Computed values

formula & space group & case & observed & theory & remark & result \\
\hline
InAlO$_3$ & Pm$\bar{3}$m, No. 221 & under 8 GPa pressure & - & DFT (PBEsol) & - & V/N 9.6 Å3/atom \\
In$_2$GeSnO$_7$ & Cm, No. 8 & - & - & DFT (PBEsol) & - & V/N 13.8 Å3/atom \\
Zr$_3$GeO$_8$ & I$\bar{4}$2m, No. 121 & - & volume = 10.91 Å³/atom (diffraction) & rigid-ion Morse (force field) & - & V/N 11.1 Å3/atom \\
K2CuCl4 & P4/mmm & on the lattice of K2PdCl4 & - & HSE06 hybrid DFT & - & highest spin moment of any atom 0.591 μB \\
Na2HgO2 & I4/mmm & - & volume = 15.58 Å³/atom (diffraction) & DFT (PBE) & - & V/N 16.2 Å3/atom \\
HfTi3Si2Ge2 & Pm & - & - & PET-OMAD-S (machine-learned potential) & - & V/N 15.6 Å3/atom \\
SnSiO$_4$ & Pmma, No. 51 & under 6 GPa pressure & - & DFT (PBE) & - & V/N 21.4 Å3/atom \\
Be3P2 & Ia-3 & - & - & DFT (PBEsol) & - & V/N 13.0 Å3/atom \\
CeNi$_2$Si$_2$ & I4/mmm, No. 139 & fixed CeNi$_2$As$_2$ cell & - & PW91 & - & density of states within about 0.2 eV of the Fermi energy 1.585 states/eV per atom \\
Ga2AlAs3 & P3m1 & +2.4% biaxial strain in the (0001) plane & - & GFN1-xTB (tight binding) & - & V/N 24.0 Å3/atom \\
BaNa2S2 & P-3m1 & - & - & DFT (PBEsol) & - & V/N 26.5 Å3/atom \\
LiAgCl$_2$ & P4/mmm, No. 123 & - & - & DFT-LDA & - & theoretical E$_g$ 1.82 eV \\
MnP-type NiSi & - & under 20 GPa pressure & NiSi (Pnma): highest zone-centre phonon = 398 cm⁻¹ (film, Raman scattering at room temperature) & DFT (PBEsol) & without LO-TO splitting & highest Γ-point phonon frequency 459 1/cm \\
CdTe & - & +2.4% axial strain in the [110] direction & unstrained CdTe (F-43m): band gap = 1.56 eV (bulk) & GW (G₀W₀@PBE) & - & theoretical E$_g$ 1.23 eV \\
rhombohedral BaTiO$_3$ & R3m, No. 160 & under biaxial strain of -1% in the (0001) plane & - & DFT (PBE) & - & strain perpendicular to the (0001) plane 0.274 % \\
CsCdF3 & Pm-3m & - & - & HSEsol & - & theoretical smallest valence-to-conduction band gap at the same k-point 6.960 eV \\